{"compound": "NiAs-type CrSb", "space_group": "#194", "experiment": "ordered moment 2.7 μB (B8_1 (NiAs type), for Cr, given as 2S, below Neel point, neutron diffraction)", "method": "LDA", "density of states within about 0.2 eV of the Fermi energy [states/eV per atom]": 0.581, "average vF [10⁵ m/s]": 4.464, "maximum local spin moment [μ_B]": 2.972}
{"compound": "SnPt2Se6", "space_group": "P-3m1", "method": "LDA", "remark": "doubtful: it relaxed to a cell whose proportions differ from the given one's by over 8%", "heat of formation [eV/atom]": -0.39}
{"compound": "HfZrTi2N4", "space_group": "I-4m2", "system": "V substituting for Ti (site 1 of 2), 1 in 8", "method": "PET-OMat-S (machine-learned potential)", "substitution energy [eV]": 1.59}
{"compound": "FeSb2", "space_group": "#58", "system": "(001) face, 6.2 Å thick", "experiment": "bulk FeSb2 (marcasite, Pnnm): band gap 0.03 eV (electrical transport)", "method": "GGA-PBEsol", "remark": "doubtful", "calculated band gap [eV]": 0.00}